{"compound": "lithium tantalum niobium oxide (Li2TaNbO6)", "space_group": "P4/m", "method": "r²SCAN+rVV10", "calculated smallest direct gap [eV]": 2.805}
{"compound": "lead zirconium titanium oxide (Pb2ZrTiO6)", "space_group": "Pmm2", "method": "DFT-PBE", "remark": "doubtful", "electron effective mass [m_e]": 1.18}
{"compound": "BaAl2B2O7", "space_group": "R32", "system": "(0001) biaxial strain, ε = -3%", "method": "CHGNet 0.3.0 (machine-learned potential)", "volume [Å³/atom]": 15.1}
{"compound": "HgO", "space_group": "P3221", "system": "+1.5% uniaxial strain along [1-100]", "method": "PBE+D3", "volume [Å³/atom]": 16.1, "experimental value": "unstrained HgO (Imm2): volume 16.13 Å³/atom (diffraction)"}
{"compound": "indium gallium phosphide (In2GaP3)", "space_group": "I-4m2", "method": "DFT-PBEsol", "density [g/cm³]": 4.612, "mean distance to the nearest neighbour [Å]": 2.460, "lattice constant a [Å]": 4.044, "lattice constant c [Å]": 17.27, "mean distance from the P site to its 4 nearest neighbours [Å]": 2.484}
{"compound": "lanthanum lead zirconium oxide (La2PbZrO6)", "space_group": "R-3", "method": "r²SCAN+rVV10", "volume [Å³/atom]": 16.1}
{"compound": "GeSi3O8", "space_group": "C2/m", "system": "+0.5% biaxial strain in the (100) plane", "method": "HSE06@PBE", "calculated band gap [eV]": 5.43}
{"compound": "Nb3S4Se2", "system": "freestanding sheet", "method": "DFT-PBEsol", "remark": "doubtful", "work function [eV]": 5.81}